How well do first-principles methods describe C4H14F5InN2 (Ibam)?

Volume
- calculated, r2SCAN+rVV10: 8.31 Å³/atom
- expt.: 8.58 Å³/atom (150 K, diffraction)